Simulation summary

Task: estimate the r2SCAN+rVV10 result for MnFeP2 [No. 26].
Answer: atomic volume 11.7 Å^3/atom

Task: estimate the r2SCAN+rVV10 result for KGdThTe6 [No. 38].
Answer: atomic volume 35.8 Å^3/atom

Q: What does DFT-HSE06 give for Ho2TeSe2 [No. 71]?
A: The atomic volume is 31.6 Å^3/atom.

Task: estimate the DFT-r2SCAN result for Ni3Sn [No. 225].
Answer: atomic volume 12.6 Å^3/atom
Experimentally, Ni3Sn (Fm-3m) has a volume of 13.37 Å³/atom (diffraction).

Q: What does DFT-r2SCAN give for Ruddlesden–Popper K2La2Ti3O10?
A: The atomic volume is 13.2 Å^3/atom.

Task: estimate the DFT-PBEsol result for MnFe6Ga6 [No. 71].
Answer: atomic volume 13.1 Å^3/atom

Q: What does r2SCANh give for Al2SbP [No. 122]?
A: The atomic volume is 24.4 Å^3/atom.

Task: estimate the DFT-r2SCAN result for Sm2(CN2)3 [No. 12].
Answer: atomic volume 13.6 Å^3/atom

Task: estimate the DFT-r2SCAN result for Pt7Ga [No. 225].
Answer: atomic volume 15.1 Å^3/atom

Task: estimate the r2SCAN+U result for Rb4CuSi2O7 [No. 2].
Answer: atomic volume 18.5 Å^3/atom

Q: What does DFT-r2SCAN give for Y5In3 [No. 193]?
A: The atomic volume is 29.4 Å^3/atom.

Task: estimate the DFT-r2SCAN result for SrLaZn10 [Pmmm].
Answer: atomic volume 18.0 Å^3/atom